First-principles data

Within DFT-PBEsol, Li₂NbVF₆ (R3) (remark: doubtful) is found to have a volume of 10 Å³/atom.

beta-Ge3N4 (P63/m) was studied in DFT (LDA), where its volume equals 12 Å³/atom.

Within DFT-PBE, Tl (P63/mmc) (at 3 GPa) is found to have a volume of 28 Å³/atom. In the lab, Tl (P63/mmc) at ambient pressure shows a volume of 28.04 Å³/atom (5 K, diffraction).

Within DFT-r2SCAN, Sr2PbZrO6 (Fm-3m) (at 5 GPa) is found to have a volume of 14 Å³/atom.

Li2AlGa2As (P3m1) (-1.5% biaxial strain in the (10-10) plane) was studied in PET-OMat-S (machine-learned potential), where its volume equals 18 Å³/atom.

Within SevenNet-l3i5 (machine-learned potential), LiSbTi₂S₆ (R3) (+1.5% uniaxial strain along [0001]) is found to have a volume of 20 Å³/atom.

KAsF6 (R-3) was studied in DFT-PBEsol, where its volume equals 14 Å³/atom. In the lab, it shows a volume of 14.17 Å³/atom (291 K, diffraction).

Within DFT-PBEsol, RbAu (Pm-3m) (-4.5% biaxial strain in the (001) plane) is found to have a volume of 31 Å³/atom. In experiments on unstrained RbAu (Pm-3m), the volume is 34.41 Å³/atom (293 K, diffraction).